Computed values

According to PBEsol, tetragonal Cu$_2$ZnSnS$_4$ in I$\bar{4}$ (ε$_{biax}$ = +3.6% in the (001) plane, all other strains zero) has a strain energy per atom of 24.66 meV atom⁻¹ and a ⟨σ$_∥$⟩ (tension positive) of 5.215 GPa.
At the HSE06 level, ilmenite-type ZnTiO$_3$ (+2.25% [0001] uniaxial strain, lateral dimensions fixed) shows a calculated E$_g$^dir of 4.768 eV. As measured, unstrained ZnTiO3 (R-3) has a band gap of 3.1 eV.
At the r2SCAN level, LaRu2Si2N in I4/mmm shows a density of states within about 0.2 eV of the Fermi energy of 0.240 states/eV per atom, a Drude ħω_p (rms average over x, y and z) of 2.696 eV, an intraband plasma frequency ω$_p$ (E ∥ ab) of 2.682 eV, a c-axis unscreened plasma energy of 2.723 eV, a direction-averaged resistivity scaling figure of merit (ρ$_{0λ}$) of 33.48 10⁻¹⁶ Ω m² and an in-plane ρλ product of 30.86 10⁻¹⁶ Ω m².
According to HSE06, trigonal SnZn$_3$SSe$_3$ in P3m1 has a cell volume per atom of 25.2 Å³/atom.
At the LDA level, orthorhombic Be$_2$Cd$_2$SeTe$_3$ in Fmm2 (remark: doubtful: it includes the strain energy of another functional's geometry) shows an E$_{form}$ of -0.36 eV/atom.
According to r2SCAN, trigonal Pb$_3$Sn$_3$S$_4$Se$_2$ in P3m1 (-1% [0001] uniaxial strain) has a c of 20.71 Å, a ρ of 6.609 g/cm3, a ⟨d$_{NN}$⟩ of 2.924 Å, a min. Pb–1NN distance of 2.923 Å, a maximum distance from Pb to its first-shell neighbors of 3.055 Å and an avg. transverse strain ε$_T$ of 0.004 %.
At the HSE06 level, orthorhombic Rb$_3$TaS$_2$Se$_2$ in Fmm2 shows a calculated band-gap energy of 3.29 eV.
At the HSE06 level, tetragonal LaTiPd$_2$ in P4/mmm (at the lattice parameters of LaScPd$_2$) shows a density of states within about 0.2 eV of the Fermi energy of 0.747 states/eV per atom.
According to r2SCAN, monoclinic PbBiO$_2$F in P2$_1$/m (+1.5% [001] uniaxial strain, lateral dimensions fixed) (remark: without LO-TO splitting) has a maximum zone-center phonon frequency (no LO-TO splitting) of 480 cm^-1.
At the HSE06 level, tetragonal AgCuCdSiSe$_4$ in I$\bar{4}$ shows a cell volume per atom of 24.2 Å³/atom.
According to PET-OMat-S (machine-learned potential), orthorhombic La$_4$Pt$_2$SiGe$_5$ in Fmm2 has a cell volume per atom of 23.3 Å³/atom.
At the AM05 level, MoNi2 in P6/mmm shows a cell volume per atom of 11.8 Å³/atom.
According to SCAN, RhCu2In in I-4m2 (on the lattice of RhZn2In) has a density of states within about 0.2 eV of the Fermi energy of 0.470 states/eV per atom and a mean Fermi speed of 5.951 10⁵ m/s.
At the PET-OMat-S+D3(BJ) (machine-learned potential) level, rhombohedral CaAgTeCl in R$\bar{3}$m (remark: without LO-TO splitting) shows a maximum zone-center phonon frequency (no LO-TO splitting) of 222 cm^-1.
At the PBEsol level, AuAlS2 in P2/c shows a cell volume per atom of 18.4 Å³/atom.
According to PBEsol, BaVF6 in R-3m has an E$_{form}$ of -3.32 eV/atom.
At the RS-DDH level, monoclinic Sn$_2$HfGeN$_4$ in Cm (+3% [010] uniaxial strain) shows a calculated E$_g$^dir of 2.338 eV.
According to HISS+SOC, monoclinic BaCaMg$_2$ in C2/m has a density of states within about 0.4 eV of the Fermi energy of 0.775 states/eV per atom.
At the HISS level, tetragonal Cu$_2$Bi$_2$O$_2$SSe in P4mm shows a calculated band-gap energy of 1.63 eV. As measured, BiCuOS0.5Se0.5 (alloy, P4/nmm) has a band gap of 0.89 eV (infrared diffuse reflectance).
At the TPSS level, Cr4N in Cmmm shows a density of states within about 0.2 eV of the Fermi energy of 1.107 states/eV per atom.
At the PBEsol level, tetragonal CaMg$_2$Ag$_4$ in I4/mmm shows a calculated band-gap energy of 0.00 eV.
At the PET-MAD-S 1.6 (machine-learned potential) level, orthorhombic In$_4$P$_3$Sb in Amm2 (ε$_{biax}$ = +1.5% in the (100) plane, all other strains zero) (remark: without LO-TO splitting) shows a maximum zone-center phonon frequency (no LO-TO splitting) of 295 cm^-1.
According to PBEsol, rhombohedral In$_2$Al$_3$N$_5$ in R3m (at p = 20 GPa) has a wavenumber of the lowest-lying optical phonon at the Brillouin zone centre (negative if imaginary) of 50.00 cm^-1.
At the MGGAC level, KBaAgVSe4 in I-4 shows a density of states within about 0.2 eV of the Fermi energy of 0.144 states/eV per atom, a near-E$_F$ spin polarization of 97.72 % and a largest atomic spin magnetic moment of 1.239 μ_B.